First-principles data

crystal & symmetry & case & measured & theory & remark & result \\
\hline
ordered Hf$_{0.5}$Ti$_{0.5}$GeS & P4/nmm & - & - & DFT (r2SCAN) & - & calculated band gap 0.00 eV \\
Li$_2$AcSn & Fm$\bar{3}$m & - & - & DFT (r2SCAN) & - & density 6.31 g/cm³; energy above competing phases 101 meV/atom; cohesive energy 2.95 eV/atom; states at Fermi level 0.32 per eV per atom \\
GaAs, doped with 10^19 cm⁻³ Zn, grown at 875 °C with anion share 0.5 & - & - & - & VASP (PBEsol with hybrid band edges) & - & log10 of the holes per cm³ 19.00; log10 of the compensating charge per cm³ 15.55; log10 of the solubility per cm³ 20.06; supersaturation -0.484 eV \\
PbThF$_6$ & P$\bar{6}$m2 & - & - & hybrid DFT (HSE06) & - & calculated least direct gap 5.81 eV \\
h-BN & - & (0001) facet & - & r2SCAN+D4 & - & surface energy 0.17 J/m2 \\
CuAlSnSe$_4$ & I$\bar{4}$ & (001) facet, against: TiO2 & - & HSE06, with the vacuum from r2SCAN+rVV10 & - & ionisation energy by HSE06 5.53 eV; electron affinity by HSE06 3.93 eV \\
rhombohedral TeSeI2 & R3m, no. 160 & - & - & optB86b-vdW & - & net magnetic moment 0.00 μB/atom \\
Cs$_2$NaBiCl$_6$ & P$\bar{3}$m1 & - & Cs2NaBiCl6 (Fm-3m): optical gap = 3.42 eV (UV-vis absorption) & G0W0 with spin-orbit coupling & - & calculated band gap 5.00 eV \\
CuGaSe2, doped with 10^16 cm⁻³ Be, grown at 950 °C with anion share 1 and copper share 0.88 & - & - & - & VASP (PBEsol with hybrid band edges) & - & log10 of the holes per cm³ 18.53; log10 of the compensating charge per cm³ 20.64; supersaturation -1.25 eV \\
Nb$_3$Rh$_2$In$_2$ & I4/mmm & - & - & r2SCAN+rVV10 & - & net magnetic moment 0.00 μB/atom \\
rhombohedral CuScO$_2$ & - & - & - & hybrid DFT (HSE06) & - & formation energy -2.53 eV/atom \\
La$_3$SbAs$_2$ & P4/nmm & - & - & r2SCAN+rVV10 & - & net magnetic moment 0.00 μB/atom \\
Na$_2$MnTeO$_6$ & R3 & - & - & r2SCAN+U & the magnetic order is undecided & net magnetic moment 0.30 μB/atom \\
CaPd$_6$Pb & P4/mmm & - & - & DFT (r2SCAN) & - & net magnetic moment 0.00 μB/atom \\
Be$_3$Al$_2$Si$_6$O$_{18}$ beryl & - & - & density = 2.71 g/cm³ (beryl, natural emerald) & DFT (r2SCAN) & - & density 2.63 g/cm³; energy above competing phases -5 meV/atom; cohesive energy 6.44 eV/atom \\
ThTeI2 & C2/m & - & - & hybrid DFT (HSE06) & - & calculated band gap 1.59 eV \\